## MgSbO(PO4) [C2/c]
r²SCAN+U+rVV10 results
net magnetic moment μ: 0.00 Bohr magnetons per atom

## Nb4MnFeGe [P2/m]
r2SCAN results
net magnetic moment μ: 0.00 Bohr magnetons per atom

## LiCd2GaTe4 [I-42m]
HSE06 results
net magnetic moment μ: 0.00 Bohr magnetons per atom

## NbNiSi [P-62m]
r2SCAN results
ΔE_f: -0.67 eV/atom

## Ag6SnF12 [R-3], (21-31)-oriented surface
r2SCAN results
surface energy σ: 0.30 J m-2

## AlGe4 [Cmmm]
r2SCAN results
net magnetic moment μ: 0.00 Bohr magnetons per atom

## U4Co4GaAl [Pmmm]
r2SCAN results
ΔE_f: -0.15 eV/atom

## Mg3NTe2 [P4/nmm]
PET-MAD, harmonic, on a structure that the potential relaxed and DFT didn't results
wavenumber of the lowest-lying q = 0 optical phonon computed with an ML potential (negative for an unstable mode): 7 cm-1
highest Γ-point phonon frequency without LO-TO splitting (machine-learning potential): 2325 cm-1
lowest phonon frequency at cell-doubling wavevectors from a machine-learning potential (negative if imaginary): 3 cm-1
frequency of the most unstable phonon mode with a machine-learned interatomic potential (negative, or 0 if all modes are stable): 0 cm-1
maximum phonon frequency (machine-learning potential): 2325 cm-1
mean phonon frequency ⟨ω⟩ (MLIP): 216 cm-1

## Fe6NiRh4Ga [Pmmm]
r2SCAN results
computed band gap: 0.00 eV

## Sc4Pt5Si3 [Pm]
r2SCAN results
mean atomic volume: 16.9 Å^3/atom

## Sc2S3 [C2/m]
HSE06 results
computed band gap: 1.84 eV
experiment: Sc2S3 (Fddd): band gap = 2.53 eV (powder, diffuse reflection spectroscopy)

## SnSi2S6 [Ibam], spin-unpolarized
r²SCAN+rVV10 results
mean atomic volume: 26.1 Å^3/atom

## ScMnSi [P-62m]
r2SCAN results
mean atomic volume: 16.5 Å^3/atom

## Sb4Te3 [P-3m1]
r²SCAN+rVV10 results
mean atomic volume: 32.2 Å^3/atom
experiment: Sb4Te3 (R-3m): volume = 31.50 Å³/atom (293 K, diffraction)

## PtInS4 [P-1]
r²SCAN+rVV10 results
mean atomic volume: 21.8 Å^3/atom

## ZnMo2O5 [P2_1/c]
r2SCAN results
net magnetic moment μ: 0.00 Bohr magnetons per atom

## VMn3Pd2 [Cmmm]
r2SCAN results
net magnetic moment μ: 1.58 Bohr magnetons per atom

## BaNiTiO4 [P1]
r²SCAN+U results
largest site-resolved magnetic moment: 1.65 μ_B
magnetization: 0.00 T
lowest energy among non-FM spin configurations, referenced to FM: -99 meV per magnetic atom

## Li4MnO3 [P6_3/mmc]
r²SCAN+U results
net magnetization μ₀M with unconstrained spin directions: 0.00 T
resultant moment per magnetic site with spin orientations relaxed: 0.00 μ_B

## Fe3Rh4 [C2/m]
r2SCAN results
modulus of rigidity (G): 83 GPa
E: 220 GPa

## PbZr2O2 [I4/mmm], (001) surface
r2SCAN results
work function φ: 5.14 eV

## VN [I4/mmm]
r2SCAN results
largest site-resolved magnetic moment: 1.05 μ_B
magnetization: 0.00 T
absolute spin polarisation at the Fermi level: 0.00 %
lowest energy among non-FM spin configurations, referenced to FM: -94 meV per magnetic atom

## NaNbF6 [Fm-3m]
r2SCAN results
ΔE_f: -3.36 eV/atom

## LaCu3Sb2 [C2/m]
r²SCAN+rVV10 results
net magnetic moment μ: 0.00 Bohr magnetons per atom